compound  symmetry  case  experiment  theory  remark  result
TiN  -  -  volume 9.51 Å³/atom (diffraction)  GGA-PBE  -  average volume per atom 9.6 Å^3/atom
HfZrNbN3  P-3m1  P-3m1 order with 0% unlike pairs  -  optB86b-vdW  doubtful: it includes the strain energy of another functional's geometry  total-energy difference E − E(ordered P3m1) 18.59 meV per atom
Na2TaNbO6  R3  +0.75% [1-100]/[0001] shear strain  -  PBE0@PBE  doubtful: the k-points may have missed a band edge, or a crossing of bands  computed VBM–CBM gap 7.02 eV
L12 MnPt3  -  -  ordered moment 3.6 μB (Cu3Au type, for Mn, 77 K, neutron diffraction and magnetization)  GGA-PBE  -  N(E) within ~0.2 eV of E_F 0.825 states/eV per atom; ⟨v_F⟩ 4.021 10⁵ m/s; spin polarization near the Fermi level 28.82 %; highest spin moment of any atom 3.619 μ_B
Hf2Sn2S7Se  Cm  -  -  SevenNet-l3i5 (machine-learned potential)  -  average volume per atom 24.5 Å^3/atom
Nb2TiWO8  Cm  -  -  r²SCAN  -  minimum first-shell coordination distance d_min of W 1.764 Å; largest W–ligand distance in the first coordination shell 2.301 Å
Mn6GaSn  P-6m2  uniaxial strain ε = +1.6% along [0001]  -  MACE-MPA-0 (machine-learned potential)  -  average volume per atom 13.5 Å^3/atom
alpha-Hf  -  +2% [11-20] uniaxial strain, lateral dimensions fixed  -  GGA-PBEsol  -  N(E) within ~0.2 eV of E_F 0.805 states/eV per atom; ⟨v_F⟩ 3.969 10⁵ m/s
Cd3Sn2MgO6  P4mm  -  -  rVV10  -  a-axis lattice constant 4.138 Å; unit-cell parameter c 11.81 Å; D_calc 5.708 g cm⁻³; mean nearest-neighbor separation 2.221 Å
zincblende BeO  -  -  BeO (P63mc): transverse speed of sound 7.03 km/s (ceramic, sample density 2.84 g/cm3, not fully dense), Debye temperature 1173 K; BeO (bromellite, P63mc): longitudinal speed of sound 12.05 km/s (polycrystal, 298 K, ultrasonic interferometry)  PET-OMAD-S (machine-learned potential)  -  v_L (polycrystal) 11.49 km/s; transverse acoustic velocity v_T in polycrystalline form 6.861 km/s; elastic Debye temperature θ_D 1189 K
MgCdSn2O6  R3  uniaxial strain ε = +4.5% along [0001]  -  HSE06@PBE  -  computed minimum vertical band gap 3.358 eV
KLaHfRuO6  F-43m  -  -  WC  -  computed VBM–CBM gap 0.00 eV
WV2MoO10  P-4  -  -  r²SCAN  -  a-axis lattice constant 6.606 Å; unit-cell parameter c 4.275 Å; D_calc 4.822 g cm⁻³; mean nearest-neighbor separation 1.730 Å; minimum first-shell coordination distance d_min of O 1.613 Å; largest O–ligand distance in the first coordination shell 1.960 Å
BaNiSTe  Pmm2  -  -  GGA-PBE  doubtful: the average over energy may be far from the value at the Fermi level itself, and can even change the other way  N(E) within ~0.2 eV of E_F 0.595 states/eV per atom
In3PAs2  Imm2  -  -  GGA-PBEsol  -  average volume per atom 27.3 Å^3/atom
SnCdSe2  -  2D sheet  -  GGA-PBE  -  mean nearest-neighbor separation 2.671 Å; height difference Δz between the highest and lowest atoms 2.879 Å; a-axis lattice constant 4.285 Å; cell parameter along the b axis 4.533 Å; Cd-site bond length averaged over the 3 nearest neighbours 2.628 Å